Simulation summary

rutile-type nickelous fluoride, [110] axis strained uniaxially by -0.8%; DFT (PBEsol); computed smallest direct gap: 1.131 eV [measured: unstrained NiF2 (P42/mnm): band gap = 9.0 eV]
orthorhombic VW<sub>3</sub> [Cmmm, no. 65], +1% isotropic strain within the (001) plane; DFT (PBEsol); maximum first-shell bond length around tungsten: 3.154 angstrom; lattice strain perpendicular to the (001) planes: -0.945 %
Hf3Zr4N7 [Immm]; PET-MAD-S 1.6 (machine-learned potential); K<sub>0</sub>: 214 GPa
cubic LaNi<sub>2</sub> [Fd-3m, no. 227], keeping the ZrNi<sub>2</sub> lattice; DFT (PBEsol); net magnetic moment μ: 0.00 Bohr magnetons per atom
monoclinic caustic soda; AM05; Debye temperature (elastic): 420.8 K
monoclinic ordered CoGe<sub>0.25</sub>Si<sub>0.75</sub> [P2<sub>1</sub>, no. 4]; SevenNet-l3i5 (machine-learned potential) (remark: without LO-TO splitting); highest Γ-point phonon frequency: 407 cm-1
Ga2AlN3 [Cm]; DFT (PBE); V/N: 11.4 Å³/atom
KLaSn2O6 [P4/mmm], +0.5% biaxial strain in the (110) plane; DFT-LDA; V/N: 13.1 Å³/atom
SiSn [I-4m2], at 2 GPa; DFT (PBEsol); electronic density of states near the Fermi level (within about 0.2 eV): 0.388 states/eV per atom; Fermi velocity averaged over the Fermi surface: 12.78 10⁵ m/s
trigonal Al<sub>2</sub>InGa<sub>3</sub>N<sub>3</sub>P<sub>3</sub> [P31m, no. 157]; DFT-LDA; E<sub>f</sub>: -0.57 eV/atom
trigonal WMoSeTe<sub>2</sub>S [P3m1, no. 156]; r2SCAN meta-GGA (remark: doubtful); conduction-band effective mass: 0.91 m_0
InGaPAs [Pmm2]; DFT (PBEsol); V/N: 24.0 Å³/atom
tetragonal PbCu<sub>2</sub>S<sub>2</sub> [I4/mmm, no. 139]; DFT (PBEsol); C44: 22.21 GPa; Poisson's ratio from the Hill-averaged bulk and shear moduli: 0.356; isotropic aggregate V<sub>P</sub>: 3.946 km s⁻¹; transverse elastic wave velocity in the polycrystal: 1.868 km s⁻¹; Debye temperature (elastic): 242.1 K
HgBa2CuO4 [P4/mmm]; DFT-LDA (remark: doubtful); maximum first-shell bond length around oxygen: 1.955 angstrom
tetragonal MoMnNi<sub>2</sub> [P4/mmm, no. 123]; WC (remark: not the ground state); net magnetic moment μ: 0.97 Bohr magnetons per atom
tetragonal Ta<sub>2</sub>ZrC<sub>3</sub> [I4/mmm, no. 139], keeping the Hf<sub>2</sub>ZrC<sub>3</sub> lattice; rSCAN; electronic density of states near the Fermi level (within about 0.2 eV): 0.303 states/eV per atom
trigonal Cr<sub>5</sub>Te<sub>8</sub> [P-3m1, no. 164], -1% isotropic strain within the (0001) plane; DFT (PBE); lattice strain perpendicular to the (0001) planes: 1.160 %
MgZnO2 [Pmmn], +2.4% uniaxial strain along [001]; PET-OMAD-S (machine-learned potential); strain-induced change in total energy: 4.112 meV atom⁻¹; axial stress under uniaxial loading (tensile positive): 5.591 GPa
4H-carborundum, initially P63mc; PBE+D3; E<sub>f</sub>: -0.29 eV/atom [measured: formation enthalpy = -66.6 kJ/mol (4H)]
trigonal AgCuAl [P3m1, no. 156]; PET-OMat-S (machine-learned potential); lowest zone-centre optic mode frequency (negative when imaginary): 87.93 cm-1
hexagonal CoPd [P-6m2, no. 187], +2.4% [11-20] uniaxial strain, lateral dimensions fixed; DFT (PBEsol); ⟨d<sub>NN</sub>⟩: 2.603 angstrom; smallest first-neighbour distance of palladium: 2.603 angstrom; maximum first-shell bond length around palladium: 2.716 angstrom
tetragonal SrCa<sub>6</sub>Ge [P4/mmm, no. 123]; DFT (PBEsol); volumetric mass density: 2.369 g cm⁻³; ⟨d<sub>NN</sub>⟩: 3.476 angstrom; cell parameter a: 5.170 angstrom; unit-cell parameter c: 10.51 angstrom; mean bond length between the Ge site and its 12 nearest neighbours: 3.496 angstrom
PtGe [P63/mmc]; DFT-LDA; electronic density of states near the Fermi level (within about 0.2 eV): 0.427 states/eV per atom; Fermi velocity averaged over the Fermi surface: 7.958 10⁵ m/s; ΔE (vs. Pnma phase): 50.01 meV atom⁻¹
hexagonal RuCoNi<sub>2</sub> [P-6m2, no. 187]; DFT-LDA; electronic density of states near the Fermi level (within about 0.2 eV): 1.378 states/eV per atom; Fermi velocity averaged over the Fermi surface: 2.519 10⁵ m/s; spin polarization near the Fermi level: -35.93 %; largest single-site spin moment (m<sub>max</sub>): 1.765 μ_B
tetragonal HfZr<sub>2</sub>TiO<sub>8</sub> [I-42m, no. 121]; DFT (PBEsol); lowest zone-centre optic mode frequency (negative when imaginary): 100.9 cm-1
hexagonal ZrSiC<sub>2</sub> [P6<sub>3</sub>mc, no. 186]; DFT (PBE); conduction-band effective mass: 0.50 m_0
rhombohedral Ga<sub>2</sub>Al<sub>3</sub>P<sub>4</sub>As [R3m, no. 160]; GFN1-xTB (tight binding); C44: 32.10 GPa; Poisson's ratio from the Hill-averaged bulk and shear moduli: 0.269; calculated Vickers hardness (empirical relation): 5.483 GPa; isotropic aggregate V<sub>P</sub>: 6.011 km s⁻¹; transverse elastic wave velocity in the polycrystal: 3.380 km s⁻¹; Debye temperature (elastic): 400.2 K
monoclinic InAl<sub>3</sub>P<sub>2</sub>As<sub>2</sub> [Pm, no. 6], +0.8% isotropic strain within the (001) plane; DFT-LDA; m<sub>h</sub>* (harmonic average over directions): 0.189 m_0
hexagonal silicon(IV) oxide [P6<sub>2</sub>22, no. 180]; DFT-LDA; computed energy gap: 5.48 eV [measured: SiO2 (phase not stated): band gap = 9.0 eV (300 K)]
orthorhombic scandium orthoniobate [Cmmm, no. 65], keeping the GaNbO<sub>4</sub> lattice; HSE06 hybrid DFT; computed smallest direct gap: 3.744 eV [measured: unstrained ScNbO4 (monoclinic wolframite-type, P2/c): band gap = 4.8 eV (powder, UV-vis diffuse reflectance)]
Ba<sub>2</sub>FeWO<sub>6</sub> double perovskite [Fm-3m, no. 225]; DFT (PBEsol); V/N: 13.1 Å³/atom [measured: volume = 13.46 Å³/atom (diffraction)]
LiMn2O3 [C2/c], +3% biaxial strain in the (100) plane; DFT (PBEsol) (remark: not the ground state; doubtful); strain-induced change in total energy: 14.34 meV atom⁻¹